{"compound": "KCsO", "space_group": "F-43m, #216", "method": "PBE+D3(BJ)", "remark": "without LO-TO splitting", "highest phonon wavenumber at q = 0 (without LO–TO splitting) [cm⁻¹]": 184}
{"compound": "FeRuBi2O6", "space_group": "R3, #146", "method": "CHGNet 0.3.0 (machine-learned potential)", "remark": "without LO-TO splitting", "highest phonon wavenumber at q = 0 (without LO–TO splitting) [cm⁻¹]": 647}
{"compound": "ordered SnS0.25Se0.75", "space_group": "P4/mmm, #123", "method": "PBE", "remark": "without LO-TO splitting", "highest phonon wavenumber at q = 0 (without LO–TO splitting) [cm⁻¹]": 160}
{"compound": "CaH2", "space_group": "Fm-3m, #225", "system": "at 4.5 gigapascals", "method": "AM05", "remark": "without LO-TO splitting", "highest phonon wavenumber at q = 0 (without LO–TO splitting) [cm⁻¹]": 996}
{"compound": "SnInAg6", "space_group": "P4/mmm, #123", "method": "PBEsol", "remark": "without LO-TO splitting", "highest phonon wavenumber at q = 0 (without LO–TO splitting) [cm⁻¹]": 154}
{"compound": "Ge5Si", "space_group": "Imm2, #44", "system": "under uniaxial strain of -3% in the [100] direction", "method": "LDA", "remark": "without LO-TO splitting", "highest phonon wavenumber at q = 0 (without LO–TO splitting) [cm⁻¹]": 405}
{"compound": "ZrCe2S6", "space_group": "P-3m1, #164", "method": "LDA", "remark": "without LO-TO splitting", "highest phonon wavenumber at q = 0 (without LO–TO splitting) [cm⁻¹]": 300}
{"compound": "rock-salt KCl", "space_group": "Fm-3m", "method": "PBEsol", "remark": "without LO-TO splitting", "highest phonon wavenumber at q = 0 (without LO–TO splitting) [cm⁻¹]": 139, "experimental value": "highest zone-centre phonon 145.4 cm⁻¹"}
{"compound": "AgNi", "space_group": "P4/mmm, #123", "method": "PET-OMat-S (machine-learned potential)", "remark": "without LO-TO splitting", "highest phonon wavenumber at q = 0 (without LO–TO splitting) [cm⁻¹]": 223}
{"compound": "RuCoSi2", "space_group": "P4/mmm", "method": "PBEsol", "remark": "without LO-TO splitting", "highest phonon wavenumber at q = 0 (without LO–TO splitting) [cm⁻¹]": 469}
{"compound": "Na3ClI2", "space_group": "P-3m1, #164", "method": "PBE", "remark": "without LO-TO splitting", "highest phonon wavenumber at q = 0 (without LO–TO splitting) [cm⁻¹]": 189}
{"compound": "SnSeTe", "system": "two-dimensional (2D) nanosheet", "method": "PBE", "remark": "without LO-TO splitting", "highest phonon wavenumber at q = 0 (without LO–TO splitting) [cm⁻¹]": 186}
{"compound": "Zr3SrBa2O9", "space_group": "P-3m1, #164", "method": "MACE-MPA-0 (machine-learned potential)", "remark": "without LO-TO splitting", "highest phonon wavenumber at q = 0 (without LO–TO splitting) [cm⁻¹]": 762}
{"compound": "TaTi2", "space_group": "P3m1, #156", "method": "EAM (force field)", "remark": "without LO-TO splitting", "highest phonon wavenumber at q = 0 (without LO–TO splitting) [cm⁻¹]": 264}
{"compound": "Sb2AlAs3", "space_group": "P3m1, #156", "method": "SevenNet-l3i5 (machine-learned potential)", "remark": "without LO-TO splitting", "highest phonon wavenumber at q = 0 (without LO–TO splitting) [cm⁻¹]": 328}
{"compound": "Pt6TiSi2", "space_group": "P-6", "method": "PET-OMat-S (machine-learned potential)", "remark": "without LO-TO splitting", "highest phonon wavenumber at q = 0 (without LO–TO splitting) [cm⁻¹]": 328}
{"compound": "marcasite-type OsP2", "space_group": "Pnnm, #58", "method": "r²SCAN", "remark": "without LO-TO splitting", "highest phonon wavenumber at q = 0 (without LO–TO splitting) [cm⁻¹]": 539}
{"compound": "rock-salt YAs", "system": "-2.25% [001] uniaxial strain, lateral dimensions fixed", "method": "PBEsol", "remark": "without LO-TO splitting", "highest phonon wavenumber at q = 0 (without LO–TO splitting) [cm⁻¹]": 220}
{"compound": "PbLiP", "space_group": "P4_2/mmc, #131", "method": "PBE", "remark": "without LO-TO splitting", "highest phonon wavenumber at q = 0 (without LO–TO splitting) [cm⁻¹]": 587}
{"compound": "rock-salt PbSe", "space_group": "Fm-3m", "system": "+1% biaxial strain in the (001) plane", "method": "PET-MAD-S 1.6 (machine-learned potential)", "remark": "without LO-TO splitting", "highest phonon wavenumber at q = 0 (without LO–TO splitting) [cm⁻¹]": 48, "experimental value": "unstrained PbSe (Fm-3m): zone-centre TO phonon 5.4 meV (far-infrared reflection)"}
{"compound": "Li5ClBr4", "space_group": "I4/mmm", "method": "PBEsol+D3", "remark": "without LO-TO splitting", "highest phonon wavenumber at q = 0 (without LO–TO splitting) [cm⁻¹]": 373}
{"compound": "Rh2O3", "space_group": "R-3c, #167", "system": "biaxially strained by -0.8% in the (0001) plane", "method": "r²SCAN", "remark": "without LO-TO splitting", "highest phonon wavenumber at q = 0 (without LO–TO splitting) [cm⁻¹]": 635}
{"compound": "Pt2NCl", "space_group": "P-4m2", "method": "PBEsol", "remark": "without LO-TO splitting", "highest phonon wavenumber at q = 0 (without LO–TO splitting) [cm⁻¹]": 739}
{"compound": "RbThCuS3", "space_group": "Cmcm", "method": "r²SCAN", "remark": "without LO-TO splitting", "highest phonon wavenumber at q = 0 (without LO–TO splitting) [cm⁻¹]": 340}
{"compound": "ZnBe3O4", "space_group": "Amm2, #38", "system": "under uniaxial strain of +0.75% in the [010] direction", "method": "MACE-MPA-0 (machine-learned potential)", "remark": "without LO-TO splitting", "highest phonon wavenumber at q = 0 (without LO–TO splitting) [cm⁻¹]": 875}
{"compound": "Zr3Ag", "space_group": "Pm-3m", "system": "-1.5% biaxial strain in the (001) plane, other dimensions held", "method": "AM05", "remark": "without LO-TO splitting", "highest phonon wavenumber at q = 0 (without LO–TO splitting) [cm⁻¹]": 211}
{"compound": "1T-TiTe2", "system": "biaxially strained by -2.4% in the (0001) plane", "method": "r2SCAN+D3(BJ)", "remark": "without LO-TO splitting", "highest phonon wavenumber at q = 0 (without LO–TO splitting) [cm⁻¹]": 282}
{"compound": "B20 RuSi", "method": "PET-MAD-S 1.6+D3(BJ) (machine-learned potential)", "remark": "without LO-TO splitting", "highest phonon wavenumber at q = 0 (without LO–TO splitting) [cm⁻¹]": 412}
{"compound": "ZnGeN2", "space_group": "P-6m2, #187", "method": "rVV10", "remark": "without LO-TO splitting", "highest phonon wavenumber at q = 0 (without LO–TO splitting) [cm⁻¹]": 613, "experimental value": "ZnGeN2 (Pna21): highest zone-centre phonon 785.9 cm⁻¹ (single crystal, polarized micro-Raman)"}
{"compound": "YScInN3", "space_group": "P3m1", "method": "MACE-MPA-0 (machine-learned potential)", "remark": "without LO-TO splitting", "highest phonon wavenumber at q = 0 (without LO–TO splitting) [cm⁻¹]": 545}
{"compound": "SiGe", "space_group": "P-3m1", "system": "-4.5% uniaxial strain along [0001], other dimensions held", "method": "PBEsol", "remark": "without LO-TO splitting", "highest phonon wavenumber at q = 0 (without LO–TO splitting) [cm⁻¹]": 509, "experimental value": "Si0.5Ge0.5 (diamond-type random alloy, Fd-3m): highest zone-centre phonon 490 cm⁻¹ (film, 300 K, Raman scattering)"}
{"compound": "Cr3Si4As2", "space_group": "C222, #21", "method": "PET-OMat-S (machine-learned potential)", "remark": "without LO-TO splitting", "highest phonon wavenumber at q = 0 (without LO–TO splitting) [cm⁻¹]": 424}